DFT results

r2SCAN+U predicts that NaSrFeIrO6 in R3 has a heat of formation of -1.77 eV atom⁻¹.

r2SCAN+rVV10 predicts that monoclinic V₂O₂(OH)₃ in #8 has a heat of formation of -1.98 eV atom⁻¹.

r2SCAN+D3 gives triclinic H₇P₃O₅Cl₂ in #1 a heat of formation of -1.04 eV atom⁻¹.

r²SCAN predicts that Mg7Ni2O10 in P4/mmm has a heat of formation of -2.39 eV atom⁻¹.

r²SCAN predicts that rhombohedral Ca₂BN₂(N₃) in #166 has a heat of formation of -0.85 eV atom⁻¹.

r2SCAN+U gives cubic double perovskite Sr₂MnTeO₆ a heat of formation of -2.40 eV atom⁻¹.

HSEsol predicts that orthorhombic CsLuSiS₄ in #19 has a heat of formation of -1.59 eV atom⁻¹.

r²SCAN predicts that triclinic CuU₃O₁₀ in #2 has a heat of formation of -2.89 eV atom⁻¹.

r2SCAN+U predicts that cubic KURuO₆ in #216 has a heat of formation of -2.21 eV atom⁻¹.

r2SCAN+rVV10 predicts that Ca2Ge in Pnma has a heat of formation of -0.73 eV atom⁻¹.

r²SCAN predicts that monoclinic CdMoO₃(SO₄) in #4 has a heat of formation of -1.68 eV atom⁻¹.

GGA-PBE predicts that monoclinic BH₃ (boron trihydride) in #14 (NM calculation) has a heat of formation of -0.04 eV atom⁻¹.

r²SCAN predicts that cubic BeAl₂O₄ (beryllium aluminium oxide) in #227 has a heat of formation of -3.18 eV atom⁻¹. Measurements on BeAl2O4 (Pnma) find a formation enthalpy of -2301 kJ/mol, or -3.407 eV/atom (298 K, Kubaschewski's thermochemical tables).

r²SCAN gives tetragonal Mn₇Pd₉ in #139 a heat of formation of -0.52 eV atom⁻¹.

GGA-PBE predicts that K3NaCr2O8 in P-3m1 has a heat of formation of -2.03 eV atom⁻¹.

r2SCAN+rVV10 predicts that orthorhombic BaPt₃ZnAl₄ in #63 has a heat of formation of -0.90 eV atom⁻¹.

r2SCAN+U+rVV10 predicts that CrSbF8 in C2/c has a heat of formation of -2.62 eV atom⁻¹.

r2SCAN+U gives CeU2O7 in Imm2 a heat of formation of -3.40 eV atom⁻¹.

GGA-PBE gives orthorhombic BaGe (barium monogermanide) in #63 a heat of formation of -0.62 eV atom⁻¹.

r²SCAN gives monoclinic SrOsOF₄ in #15 a heat of formation of -2.65 eV atom⁻¹.

r²SCAN predicts that KNaTiO3 in C2/c has a heat of formation of -2.68 eV atom⁻¹.

r2SCAN+U gives rhombohedral AgNbO₃ (silver metaniobate) in #148 a heat of formation of -2.17 eV atom⁻¹.

r²SCAN predicts that scheelite-type hafnium germanate has a heat of formation of -2.83 eV atom⁻¹.

r²SCAN gives Ba3Rh5Ir in P-3m1 a heat of formation of -0.15 eV atom⁻¹.

GGA-PBE predicts that BaRu2Sb2 in P4/nmm has a heat of formation of -0.32 eV atom⁻¹.

r²SCAN gives monoclinic Y₄MnS₇ in #8 a heat of formation of -2.16 eV atom⁻¹.

r2SCAN+U predicts that hexagonal SrAcMnFeO₆ in #194 has a heat of formation of -2.71 eV atom⁻¹.

r²SCAN gives cubic LiRhPtZn in #216 a heat of formation of -0.45 eV atom⁻¹.

r2SCAN+D4 gives orthorhombic Sb₂Te₃ (antimony tritelluride) in #62 a heat of formation of -0.02 eV atom⁻¹. Experimentally, Sb2Te3 (rhombohedral, R-3m) has a formation enthalpy of -56.5 kJ/mol (298 K).

rev-vdW-DF2 predicts that rock salt tin monotelluride in #225 has a heat of formation of -0.31 eV atom⁻¹. Experiment gives SnTe (Fm-3m) a formation enthalpy of -61.2 kJ/mol (NaCl structure (B1), 298 K).

r2SCAN+rVV10 predicts that CsLuHf2O6 in P-1 has a heat of formation of -3.52 eV atom⁻¹.

r²SCAN gives NaTi2S4 in R-3m a heat of formation of -1.55 eV atom⁻¹.